Computed values

HSE06 gives the (001) surface of Rb2SrSnTe4 in I-42m (8.0 Å film) a calculated band gap of 1.8 eV. LDA predicts that the (10-10) surface plane of kotulskite (PdTe) (film thickness 3.6 Å) has a calculated band gap of 0.0 eV. In the lab, bulk PdTe (P63/mmc) shows a band gap of 0 eV (a metal, no gap). HSE06+D3(BJ) gives InSb3S6 in P2_1/m a calculated band gap of 1.0 eV. HSE06 predicts that the (11-20) surface plane of W2Al in P-3m1 (film thickness 13.3 Å) has a calculated band gap of 0.0 eV. HLE17 predicts that ordered Mo0.5W0.5O3 in P-1 has a calculated band gap of 1.6 eV. HSEsol+SOC gives the (11-20) surface plane of La2RhSe in R-3m (film thickness 8.2 Å) a calculated band gap of 0.0 eV. HSE06 predicts that the (10-11) surface of V4C3 in R-3m (5.0 Å film) has a calculated band gap of 0.0 eV. HSE06 gives the (001) surface plane of Mg5In6Al in Immm (film thickness 20.4 Å) a calculated band gap of 0.0 eV. HSEsol gives the (001) surface plane of AuSn in Pnma (film thickness 8.3 Å) a calculated band gap of 0.0 eV. Measurements on bulk AuSn (B8_1, P63/mmc) find a band gap of 0 eV (a metal, no gap). r²SCAN predicts that MoReS3Te in Pm has a calculated band gap of 0.0 eV. r²SCAN gives Mn4FeRh7Si4 in P-43m a calculated band gap of 0.0 eV. HSE03 gives the (100) surface plane of NiAl2 in I4/mmm (film thickness 4.0 Å) a calculated band gap of 0.0 eV. HSE06 predicts that the (100) surface plane of Au3Al2 in Pnma (film thickness 11.9 Å) has a calculated band gap of 0.0 eV. HSE12 predicts that Sc3RhGaAl2Ge2 in Amm2 has a calculated band gap of 0.0 eV. HSE06 gives a slab model of the (100) surface of ScHf2Zn9 (around 8 Å in thickness, indices relative to the ordered structure's axes) a calculated band gap of 0.0 eV. GGA-PBEsol gives MnIr2Al3 in P4/mmm a calculated band gap of 0.0 eV.